Simulation summary

At the GGA-PBEsol level, the neutral Al_Fe defect in cubic NbMnFeAl (F-43m, cubic) (32-atom cell) shows an average displacement of first-nearest-neighbor atoms away from the defect site of 0.055 Å and a maximum change in position of a host atom of 0.064 Å.

According to DFT-LDA, Pb6Se2SBr6 (C2/m) (remark: doubtful: it includes the strain energy of another functional's geometry) has a ΔH_f of -0.90 eV per atom.

According to HSE, PbBiO2Cl (Cmcm) has an atomic volume of 19.9 Å^3/atom. When it is measured, the volume is 19.49 Å³/atom (diffraction).

According to GGA-PBEsol, a neutral Cu-on-Co antisite (site 2 of 2) in Co2NiCu5 (Pmm2) (32-atom cell) has a density of states within about 0.4 eV of the Fermi energy of 0.775 states/eV per atom, a spin polarization near the Fermi level of -40.11 %, a M_tot per cell of 11.4 μB and a maximum local spin moment of 1.608 μB.